{"compound": "Fe8Al", "space_group": "I4/mmm", "method": "GGA-PBEsol", "ωp for majority-spin electrons [eV]": 3.6, "Fermi-level DOS of majority-spin electrons [per eV per atom]": 0.59, "majority-spin electron–phonon coupling constant λ": 0.28, "transport EPC parameter in the majority spin channel": 0.30, "ωp for minority-spin electrons [eV]": 1.5, "minority-spin electronic density of states N_↓(EF) [per eV per atom]": 0.18}
{"compound": "Zr6N5", "space_group": "C2/m", "method": "r²SCAN", "ωp [eV]": 3.8, "RMS Fermi speed [×10⁶ m/s]": 0.45, "Fermi-level density of states g(EF) summed over spin [per eV per atom]": 0.36, "λ": 0.58, "transport EPC parameter": 0.61, "phonon energy ħω where cumulative λtr(ω) reaches λtr/2 [meV]": 27}
{"compound": "ZnAl₃", "space_group": "#166", "method": "r²SCAN", "Drude plasma frequency in the a direction [eV]": 11, "ωp (E ∥ c) [eV]": 11}
{"compound": "YNi₃Al₉", "space_group": "#155", "method": "r²SCAN", "ωp [eV]": 3.4, "RMS Fermi speed [×10⁶ m/s]": 0.65, "Allen–Dynes logarithmically averaged phonon energy [meV]": 26, "ħω̄_2 [meV]": 31, "EPC constant λ × second moment of the phonon energy ⟨ω²⟩ [meV²]": 130, "energy below which phonons contribute 50% of the EPC constant λ [meV]": 27}
{"compound": "Sr₂Pd₆As₃", "space_group": "#189", "method": "r²SCAN", "Drude plasma frequency in the a direction [eV]": 2.5, "ωp (E ∥ c) [eV]": 3.0}
{"compound": "B1 TiC", "method": "r²SCAN", "ωp [eV]": 3.8, "RMS Fermi speed [×10⁶ m/s]": 0.67, "Fermi-level density of states g(EF) summed over spin [per eV per atom]": 0.12, "λ": 0.21, "transport EPC parameter": 0.22, "phonon energy ħω where cumulative λtr(ω) reaches λtr/2 [meV]": 64}
{"compound": "ThAu2Al2", "space_group": "P4/nmm", "method": "PBEsol with spin–orbit coupling", "ωp [eV]": 4.1, "RMS Fermi speed [×10⁶ m/s]": 0.54, "Fermi-level density of states g(EF) summed over spin [per eV per atom]": 0.44, "λ": 0.37, "transport EPC parameter": 0.40, "phonon energy ħω where cumulative λtr(ω) reaches λtr/2 [meV]": 9.3}
{"compound": "TiNb5Ir2", "space_group": "P-4m2", "method": "r²SCAN", "ωp [eV]": 4.2, "RMS Fermi speed [×10⁶ m/s]": 0.45, "Fermi-level density of states g(EF) summed over spin [per eV per atom]": 0.54, "λ": 0.36, "transport EPC parameter": 0.38, "phonon energy ħω where cumulative λtr(ω) reaches λtr/2 [meV]": 20}
{"compound": "ordered YTe₀.₂₅S₀.₇₅", "space_group": "#194", "method": "r²SCAN", "ωp [eV]": 2.6, "RMS Fermi speed [×10⁶ m/s]": 0.43, "Fermi-level density of states g(EF) summed over spin [per eV per atom]": 0.32, "λ": 0.32, "transport EPC parameter": 0.36, "phonon energy ħω where cumulative λtr(ω) reaches λtr/2 [meV]": 15}
{"compound": "Sr₂PdPt₂", "space_group": "#71", "method": "PBEsol with spin–orbit coupling", "ωp [eV]": 3.1, "RMS Fermi speed [×10⁶ m/s]": 0.48, "Allen–Dynes logarithmically averaged phonon energy [meV]": 11, "ħω̄_2 [meV]": 13, "EPC constant λ × second moment of the phonon energy ⟨ω²⟩ [meV²]": 34, "energy below which phonons contribute 50% of the EPC constant λ [meV]": 11}
{"compound": "Pd₅B₂", "space_group": "#15", "method": "r²SCAN", "ωp [eV]": 4.3, "RMS Fermi speed [×10⁶ m/s]": 0.54, "Fermi-level density of states g(EF) summed over spin [per eV per atom]": 0.30, "λ": 0.31, "transport EPC parameter": 0.31, "phonon energy ħω where cumulative λtr(ω) reaches λtr/2 [meV]": 14}
{"compound": "Mo₂C", "space_group": "#166", "method": "r²SCAN", "ωp [eV]": 6.1, "RMS Fermi speed [×10⁶ m/s]": 0.61, "Fermi-level density of states g(EF) summed over spin [per eV per atom]": 0.48, "λ": 0.51, "transport EPC parameter": 0.52, "phonon energy ħω where cumulative λtr(ω) reaches λtr/2 [meV]": 23, "experiment": "Mo2C (Pbcn): electron–phonon coupling constant 0.51 (polycrystal, by McMillan's formula, inverted McMillan formula)"}
{"compound": "Hf₃Se₂", "space_group": "#139", "method": "PBEsol with spin–orbit coupling", "ωp [eV]": 3.5, "RMS Fermi speed [×10⁶ m/s]": 0.55, "Fermi-level density of states g(EF) summed over spin [per eV per atom]": 0.33, "λ": 0.29, "transport EPC parameter": 0.34, "phonon energy ħω where cumulative λtr(ω) reaches λtr/2 [meV]": 9.9}
{"compound": "BaNi₂Ga", "space_group": "#166", "method": "r²SCAN", "ωp [eV]": 3.7, "RMS Fermi speed [×10⁶ m/s]": 0.51, "Allen–Dynes logarithmically averaged phonon energy [meV]": 12, "ħω̄_2 [meV]": 15, "EPC constant λ × second moment of the phonon energy ⟨ω²⟩ [meV²]": 59, "energy below which phonons contribute 50% of the EPC constant λ [meV]": 13}
{"compound": "WGe₂", "space_group": "#139", "method": "r²SCAN", "ωp [eV]": 2.8, "RMS Fermi speed [×10⁶ m/s]": 0.52, "Allen–Dynes logarithmically averaged phonon energy [meV]": 17, "ħω̄_2 [meV]": 19, "EPC constant λ × second moment of the phonon energy ⟨ω²⟩ [meV²]": 73, "energy below which phonons contribute 50% of the EPC constant λ [meV]": 16}
{"compound": "Hf₂ZrC₂", "space_group": "#166", "method": "PBEsol with spin–orbit coupling", "ωp [eV]": 3.3, "RMS Fermi speed [×10⁶ m/s]": 0.41, "Allen–Dynes logarithmically averaged phonon energy [meV]": 20, "ħω̄_2 [meV]": 38, "EPC constant λ × second moment of the phonon energy ⟨ω²⟩ [meV²]": 310, "energy below which phonons contribute 50% of the EPC constant λ [meV]": 18}
{"compound": "Sr₂PdAuAs₂", "space_group": "#187", "method": "r²SCAN", "ωp [eV]": 3.6, "RMS Fermi speed [×10⁶ m/s]": 0.79, "Allen–Dynes logarithmically averaged phonon energy [meV]": 12, "ħω̄_2 [meV]": 16, "EPC constant λ × second moment of the phonon energy ⟨ω²⟩ [meV²]": 58, "energy below which phonons contribute 50% of the EPC constant λ [meV]": 12}
{"compound": "Zr6RuTe2", "space_group": "P-62m", "method": "PBEsol with spin–orbit coupling", "Drude plasma frequency in the a direction [eV]": 2.1, "ωp (E ∥ c) [eV]": 5.1}
{"compound": "Ti5Ge3", "space_group": "P63/mcm", "method": "r²SCAN", "Drude plasma frequency in the a direction [eV]": 2.1, "ωp (E ∥ c) [eV]": 2.9}
{"compound": "Ta3B4", "space_group": "Immm", "method": "PBEsol with spin–orbit coupling", "ωp [eV]": 5.7, "RMS Fermi speed [×10⁶ m/s]": 0.70, "Fermi-level density of states g(EF) summed over spin [per eV per atom]": 0.26, "λ": 0.36, "transport EPC parameter": 0.36, "phonon energy ħω where cumulative λtr(ω) reaches λtr/2 [meV]": 22}
{"compound": "ThRuSi₃", "space_group": "#107", "method": "PBEsol with spin–orbit coupling", "ωp [eV]": 3.6, "RMS Fermi speed [×10⁶ m/s]": 0.47, "Fermi-level density of states g(EF) summed over spin [per eV per atom]": 0.38, "λ": 0.38, "transport EPC parameter": 0.37, "phonon energy ħω where cumulative λtr(ω) reaches λtr/2 [meV]": 19}
{"compound": "Ir₂NbAl", "space_group": "#123", "method": "PBEsol with spin–orbit coupling", "ωp [eV]": 6.4, "RMS Fermi speed [×10⁶ m/s]": 0.70, "Allen–Dynes logarithmically averaged phonon energy [meV]": 16, "ħω̄_2 [meV]": 18, "EPC constant λ × second moment of the phonon energy ⟨ω²⟩ [meV²]": 160, "energy below which phonons contribute 50% of the EPC constant λ [meV]": 16}
{"compound": "Ba₂Ni₅Ge₄", "space_group": "#12", "method": "r²SCAN", "ωp [eV]": 3.0, "RMS Fermi speed [×10⁶ m/s]": 0.34, "Fermi-level density of states g(EF) summed over spin [per eV per atom]": 0.57, "λ": 0.61, "transport EPC parameter": 0.56, "phonon energy ħω where cumulative λtr(ω) reaches λtr/2 [meV]": 9.1}
{"compound": "ScZnSn", "space_group": "#194", "method": "r²SCAN", "Drude plasma frequency in the a direction [eV]": 2.5, "ωp (E ∥ c) [eV]": 2.0}